Simulation summary

formula  space group  case  method  volume [Å³/atom]  expt.
lithium silver tantalum oxide (LiAgTa2O6)  R3, rhombohedral  -2% biaxial strain in the (0001) plane  DFT (PBE)  11.6  -
PbSnAs2  R3m  at 4 GPa  PET-OMAD-S+D3(BJ) (machine-learned potential)  27.9  -
MgZnO2  R3m  -1.5% biaxial strain in the (10-10) plane  PET-OMAD-S (machine-learned potential)  11.7  -
2H delafossite copper gallium oxide  -  -  PBE+D3(BJ)  11.2  CuGaO2 (R-3m): volume 11.32 Å³/atom (diffraction)